Calculations on LaBiOSe2 (P4/nmm) with a Pourbaix diagram (r²SCAN, with tabulated energies of ions and oxides) yield a max. dissolved or volatilized atom fraction (O and H not counted, pH 7, E = −0.7 to 0.7 V) of 75 %, a PBR based on oxygen-containing solid products at the largest decomposition driving force (pH 7, −0.7 to 0.7 V) of 0.0 and a maximum Pourbaix decomposition energy at pH 7 from −0.7 to 0.7 V of 0.53 eV/atom.

Calculations on NaLaSe₄ (P4/nbm, no. 125) with a Pourbaix diagram (r²SCAN+rVV10, with tabulated energies of ions and oxides) yield a max. dissolved or volatilized atom fraction (O and H not counted, pH 7, E = −0.7 to 0.7 V) of 100 %, a PBR based on oxygen-containing solid products at the largest decomposition driving force (pH 7, −0.7 to 0.7 V) of 0.0 and a maximum Pourbaix decomposition energy at pH 7 from −0.7 to 0.7 V of 0.97 eV/atom.

With a Pourbaix diagram (r²SCAN+rVV10, with tabulated energies of ions and oxides), we obtain for K₂CuNbS₄ (Fddd, no. 70) a max. dissolved or volatilized atom fraction (O and H not counted, pH 7, E = −0.7 to 0.7 V) of 75 %, a PBR based on oxygen-containing solid products at the largest decomposition driving force (pH 7, −0.7 to 0.7 V) of 0.3 and a maximum Pourbaix decomposition energy at pH 7 from −0.7 to 0.7 V of 2.20 eV/atom.

With a Pourbaix diagram (r²SCAN, with tabulated energies of ions and oxides), we obtain for NaBiCd₂Se₄ (P3̄m1, no. 164) a max. dissolved or volatilized atom fraction (O and H not counted, pH 7, E = −0.7 to 0.7 V) of 81 %, a PBR based on oxygen-containing solid products at the largest decomposition driving force (pH 7, −0.7 to 0.7 V) of 0.3 and a maximum Pourbaix decomposition energy at pH 7 from −0.7 to 0.7 V of 0.53 eV/atom.

Calculations on La₄O₄Se₃ (P1̄, no. 2) with a Pourbaix diagram (r²SCAN+rVV10, with tabulated energies of ions and oxides) yield a max. dissolved or volatilized atom fraction (O and H not counted, pH 7, E = −0.7 to 0.7 V) of 100 %, a PBR based on oxygen-containing solid products at the largest decomposition driving force (pH 7, −0.7 to 0.7 V) of 0.0 and a maximum Pourbaix decomposition energy at pH 7 from −0.7 to 0.7 V of 0.54 eV/atom.

Calculations on Bi₄Se₃S₃ (Pmn2₁, no. 31) with a Pourbaix diagram (r²SCAN+rVV10, with tabulated energies of ions and oxides) yield a max. dissolved or volatilized atom fraction (O and H not counted, pH 7, E = −0.7 to 0.7 V) of 60 %, a PBR based on oxygen-containing solid products at the largest decomposition driving force (pH 7, −0.7 to 0.7 V) of 0.9 and a maximum Pourbaix decomposition energy at pH 7 from −0.7 to 0.7 V of 1.32 eV/atom.

With a Pourbaix diagram (r²SCAN+D4, with tabulated energies of ions and oxides), we obtain for RhSbSe (Pca2₁, no. 29) a max. dissolved or volatilized atom fraction (O and H not counted, pH 7, E = −0.7 to 0.7 V) of 33 %, a PBR based on oxygen-containing solid products at the largest decomposition driving force (pH 7, −0.7 to 0.7 V) of 1.1 and a maximum Pourbaix decomposition energy at pH 7 from −0.7 to 0.7 V of 0.36 eV/atom.

Calculations on Bi₄Te₃Se₃ (R3̄m, no. 166) with a Pourbaix diagram (r²SCAN+rVV10, with tabulated energies of ions and oxides) yield a max. dissolved or volatilized atom fraction (O and H not counted, pH 7, E = −0.7 to 0.7 V) of 60 %, a PBR based on oxygen-containing solid products at the largest decomposition driving force (pH 7, −0.7 to 0.7 V) of 0.7 and a maximum Pourbaix decomposition energy at pH 7 from −0.7 to 0.7 V of 0.71 eV/atom.